First-principles data

In experiments on LaB4 (P4/mbm), the volume is 11.21 Å³/atom (diffraction). Within PET-OMat (a learned potential that was trained on PBE), at its own relaxed structure and not DFT's, lanthanum tetraboride (P4/mbm) is found to have a volume of 11.1 Å^3/atom.